Computed values

1. CsCl-type HfRu: PW91 volume 17.1 Å³ per atom [lab value: volume 16.90 Å³/atom (diffraction)]
2. AgAuSn [I4/mmm], -3% uniaxial strain along [110]: GGA-PBEsol (remark: doubtful) energy relative to the unstrained cell 5.103 meV/atom
3. InGaP2 [P3m1], -2.25% biaxial strain in the (10-10) plane: r²SCAN hole mass (harmonic mean over directions) 0.224 m_e
4. CuTi [P-6m2], under biaxial strain of -1.6% in the (0001) plane: GGA-PBEsol volume 13.5 Å³ per atom [lab value: unstrained CuTi (P4/mmm): volume 14.08 Å³/atom (diffraction)]
5. FeGa2Te4 [P-42m], at 6 GPa: HSE net magnetic moment 0.00 μB per atom
6. Ho₃MnSe₆ [Cmc2₁]: GGA-PBE volume 25.8 Å³ per atom
7. HfSi5C3Ge3 [P3m1]: GGA-PBEsol volume 14.8 Å³ per atom
8. MoSe₄Ta [P-6m2]: rev-vdW-DF2 volume 21.3 Å³ per atom